DFT results

According to DFT-PBEsol, ordered In0.25Ga0.25Al0.5N [I-4] (+3% (001) biaxial strain, out-of-plane dimension fixed) has a lowest zone-centre optic mode frequency (negative when imaginary) of 174.3 cm⁻¹.
According to HISS, NiAlAs [F-43m] has a lowest zone-centre optic mode frequency (negative when imaginary) of 214.3 cm⁻¹.
At the rev-vdW-DF2 level, Mg2In [I4/mmm] shows a lowest zone-centre optic mode frequency (negative when imaginary) of 97.08 cm⁻¹.
According to DFT-PBEsol, S7 Sc2 Si2 [C2/m] has a lowest zone-centre optic mode frequency (negative when imaginary) of -161.5 cm⁻¹, a mean clamped-ion dielectric constant of 7.657 and a static refractive index n(0) averaged over directions of 2.767.
According to DFT-r2SCAN, MnOsAl [P4/nmm] (-2% uniaxial strain along [100]) has a lowest zone-centre optic mode frequency (negative when imaginary) of 127.9 cm⁻¹.
At the MACE-MPA-0 (machine-learned potential) level, Nb1 Ti1 V1 W1 [F-43m] shows a lowest zone-centre optic mode frequency (negative when imaginary) of 151.2 cm⁻¹.
According to PET-MAD-S 1.6 (machine-learned potential), Ca2Cu2In [Immm] has a lowest zone-centre optic mode frequency (negative when imaginary) of 92.58 cm⁻¹.
At the PBEsol+D3 level, Ca1 O1 Se1 Zn1 [P63mc] shows a lowest zone-centre optic mode frequency (negative when imaginary) of 59.77 cm⁻¹.
At the PET-OMat-S (machine-learned potential) level, K1 La1 Se2 [R-3m] shows a lowest zone-centre optic mode frequency (negative when imaginary) of 84.96 cm⁻¹.
According to DFT-PBEsol, NaLi3Sr2S4 [Cm] (on the lattice of NaLi3Sr2Se4) has a lowest zone-centre optic mode frequency (negative when imaginary) of 67.64 cm⁻¹, a mean clamped-ion dielectric constant of 4.173 and a static refractive index n(0) averaged over directions of 2.043.
At the DFT-PBEsol level, Al2 Si1 [P4/nmm] shows a lowest zone-centre optic mode frequency (negative when imaginary) of 86.96 cm⁻¹.
At the r²SCAN+D3(BJ)-ATM level, cubic AlP (ε_[111] = +3.6%, uniaxial) shows a lowest zone-centre optic mode frequency (negative when imaginary) of 422.6 cm⁻¹, a mean clamped-ion dielectric constant of 7.372, a static refractive index n(0) averaged over directions of 2.715 and a Δn (ne − no) of 0.050. When unstrained AlP (F-43m) is measured, the electronic permittivity is 7.54 and the refractive index is 3.03 (near the band gap wavelength).